First-principles data

compound & symmetry & case & functional & remark & volume [Å³/atom] & measured \\
\hline
Ca4OS3 & Pmn2_1 & - & DFT-r2SCAN & - & 25.2 & - \\
Hg2PI2 & P-1 & - & r2SCAN+D3(BJ) & - & 32.8 & - \\
RhSi2 & Fm-3m & - & SCAN & - & 14.9 & - \\
AlB2As3 & P3m1 & - & DFT-HSE06 & - & 16.5 & - \\
Zn2ScAl3O8 & R-3m & - & DFT (LDA) & - & 9.7 & - \\
Na2CaMgAs2 & P-4m2 & - & PET-OMat-S (machine-learned potential) & - & 26.6 & - \\
LaTi2PdAu & I4mm & - & DFT-HSE06 & - & 21.5 & - \\
Sr3SSe2 & P-3m1 & +1% uniaxial strain along [1-100] & DFT-r2SCAN & - & 29.9 & - \\
Cd6TeS4Se & Cm & - & SevenNet-0 (machine-learned potential) & - & 28.3 & - \\
MnP-type nickel monosilicide & - & [100] axis strained uniaxially by +2% & DFT-HSE06 & - & 11.8 & unstrained NiSi (Pnma): volume 12.09 Å³/atom (diffraction) \\
MgCd2SeTe2 & P3m1 & - & DFT-PBEsol & - & 31.5 & - \\
B2 iron monosilicide & - & biaxially strained by +2% in the (111) plane & N12-SX & - & 10.3 & - \\
LaPt & Cmcm & - & PET-OMat-S (machine-learned potential) & - & 25.5 & - \\
barium aluminum tantalate & Fm-3m & - & vdW-DF3-opt2 & - & 12.8 & - \\
ordered Sn0.4Si0.6 & C2/m & - & r2SCANh & - & 25.2 & - \\
TiRu3 & P6_3/mmc & - & DFT-r2SCAN & - & 14.0 & - \\
VCoSi & F-43m & - & AM05 & - & 12.8 & VCoSi (Pnma): volume 12.23 Å³/atom (293 K, diffraction) \\
Si5C3 & R3m & [0001] axis strained uniaxially by +1% & non-SCC DFTB (tight binding) & doubtful: it relaxed to a cell whose proportions differ from the given one's by over 8% & 15.0 & - \\
MnPtNi4 & Cmmm & +0.75% uniaxial strain along [100] & DFT-HSE06 & - & 12.7 & - \\
CuHg2GaS4 & I-4 & - & PET-OMAD-S (machine-learned potential) & - & 21.5 & - \\
TiAu3 & I4/mmm & - & r2SCAN+SOC & - & 16.8 & - \\
ordered HgS0.25Se0.75 & P-4m2 & - & PET-OMAD-S (machine-learned potential) & - & 27.9 & - \\
Hf5Pt3 & P-4m2 & +2% uniaxial strain along [001] & DFT-r2SCAN & - & 18.7 & - \\
Co3IrSb4TeSe3 & R3 & - & PET-OMat-S (machine-learned potential) & - & 19.4 & - \\
LuRuSn & P4/nmm & - & rev-vdW-DF2 & - & 22.1 & - \\
HfPtSe2Te2 & C2/m & - & optB88-vdW & - & 26.5 & - \\
CuIn4AlTe8 & P-42m & - & r2SCAN+D3(BJ)-ATM & - & 33.7 & - \\
MgCd4SSe4 & Imm2 & - & PET-OMat-S (machine-learned potential) & - & 28.5 & - \\
Ca2La2O2S3 & C2/m & - & MACE-MPA-0 (machine-learned potential) & - & 23.4 & - \\
CoNi2Cu & R-3m & - & DFT-PBEsol & - & 10.6 & - \\
ordered PbSi0.5Ge1.5 & Cm & at a pressure of 6 GPa & DFT-PBEsol & - & 25.1 & - \\
LaCuIn & P6_3/mmc & - & SCAN+rVV10 & doubtful: it relaxed to a cell whose proportions differ from the given one's by over 8% & 24.3 & - \\